Computed values

compound	space group	system	functional	remark	result	measured
Sc2GeSiO7	Cm	-	PBEsol	-	heat of formation -2.9 eV atom⁻¹	-
W3ZrSi5	Cm	-	rev-vdW-DF2	-	N(E) within ~0.2 eV of E_F 0.397 states/eV per atom	-
C5HfN8	I-4	-	PBEsol	doubtful	electron effective mass 2.10 m_0	-
Rb4PtNiH4	P4/mmm	-	PBE	doubtful: the gap is so narrow that the bands may be inverted	electron effective mass 0.28 m_0	-
Pb2ZnF6	I4/mmm	-	LDA	-	electron effective mass 0.80 m_0	-
Cs2HgBiF6	Fm-3m	under an applied pressure of 1 GPa	PBEsol	-	cell length a 9.487 Å; calculated density 6.140 g/cm^3; mean NN distance 2.486 Å; shortest center-to-vertex distance in the Cs coordination polyhedron 3.357 Å; longest center-to-vertex distance in the Cs coordination polyhedron 3.357 Å; relative volume variation -2.512 %	-
SrFe2ZrO6	P4/mmm	-	MACE-MPA-0 (machine-learned potential)	-	V/N 12 A^3/atom	-
GaN (gallium nitride)	-	(0001)-plane biaxial strain: +1%	PBEsol	without LO-TO splitting	maximum zone-center phonon frequency (no LO-TO splitting) 669 cm^-1	unstrained GaN (P63mc): highest zone-centre phonon 692 cm⁻¹ (300 K, inelastic x-ray scattering)
SiC (silicon carbide)	Imm2	-	SevenNet-0 (machine-learned potential)	-	isotropic shear modulus μ (Hill approximation) 88.07 GPa; Young's modulus (Voigt–Reuss–Hill average) 220.6 GPa; VRH Poisson's ratio 0.252; isotropic aggregate V_P 9.156 km/s; speed of sound (shear waves, polycrystal) 5.270 km/s; Debye characteristic temperature from elastic data 795.8 K	SiC (4H, P63mc): Poisson's ratio 0.14 (single crystal, 298 K); SiC (hexagonal (α), P63mc): shear modulus 168.3 GPa (293 K); SiC (phase not stated): Young's modulus 470 GPa (platelets), longitudinal speed of sound 11800 m/s (ceramic, 1.8% porosity), transverse speed of sound 7.52 km/s (ceramic, 293 K, sintered), Debye temperature 1200 K (298 K)
RuNi2Si6	P-3m1	-	LDA	-	V/N 13 A^3/atom	-
InAl3N4	Cm	+3% strain along the [010] axis, no transverse cell relaxation	PBEsol	-	electron effective mass 0.22 m_0	-
YCoFeO4	P-1	-	PBE+U	-	V/N 13 A^3/atom	-
ScGaN2	R-3m	-	PBE	-	total (electronic + ionic) dielectric constant 53	-
InGaAl2O6	R3	-	PBE	-	cell length a 5.069 Å; c 13.49 Å; calculated density 5.549 g/cm^3; mean NN distance 1.926 Å; shortest center-to-vertex distance in the O coordination polyhedron 1.888 Å; longest center-to-vertex distance in the O coordination polyhedron 2.095 Å	-
hcp Tc	P63/mmc	-1.2% uniaxial strain along [1-100]	PBE	-	N(E) within ~0.2 eV of E_F 1.023 states/eV per atom; average band velocity magnitude at E_F 4.936 10⁵ m/s; E(ε) − E(0) 2.012 meV per atom; uniaxial stress (+ tensile, − compressive) -3.941 GPa	-
Co2N3	P-3m1	-	PBEsol	doubtful	heat of formation 0.4 eV atom⁻¹	-